First-principles data

cubic Tl3NbS4 (thallium niobium sulfide) (No. 217) by r²SCAN -> volume 28.9 Å³ per atom
CsTbS2 (P63/mmc) by r²SCAN -> volume 29.4 Å³ per atom
WRu (Pm-3m) by MACE-MPA-0 (machine-learned potential) -> volume 15.0 Å³ per atom
trigonal TiMoCN (No. 164) by PBEsol -> volume 10.0 Å³ per atom
trigonal Zn3SSe2 (No. 156) by PBEsol -> volume 21.3 Å³ per atom
alpha-beryllia by PET-OMAD-S (machine-learned potential) -> volume 6.9 Å³ per atom [lab value: volume 6.90 Å³/atom (diffraction)]
rhombohedral Sr2AuP (strontium gold phosphide) (No. 166) by PET-OMAD-S (machine-learned potential) -> volume 30.1 Å³ per atom
monoclinic K2AcLaSe4 (potassium actinium lanthanum selenide) (No. 10) by MACE-MPA-0 (machine-learned potential) -> volume 34.2 Å³ per atom
trigonal FePd2Al3 intermetallic (No. 164) by HISS (remark: not the ground state; doubtful) -> volume 14.0 Å³ per atom
tetragonal K2BaTa2O7 (potassium barium tantalum oxide) (No. 139), at 8 gigapascals by HSE06 -> volume 13.8 Å³ per atom
cubic TiMnRhGe (titanium manganese rhodium germanide) (No. 216) by HSEsol -> volume 12.7 Å³ per atom
tetragonal LaRhP (lanthanum rhodium phosphide) (No. 109), -2.4% strain applied along the [110] axis by r²SCAN -> volume 20.4 Å³ per atom
CdO (F-43m) by r²SCAN+D3(BJ) -> volume 16.3 Å³ per atom [lab value: CdO (Fm-3m): volume 12.95 Å³/atom (diffraction)]
Pb2SeTe (Pmm2), +1.6% uniaxial strain along [010] by PBEsol -> volume 31.7 Å³ per atom
trigonal GaSbSSe2 (No. 156) by r²SCAN+D3(BJ) -> volume 23.4 Å³ per atom
cubic TaIrTiAl intermetallic (No. 216) by MS2 (remark: not the ground state) -> volume 15.5 Å³ per atom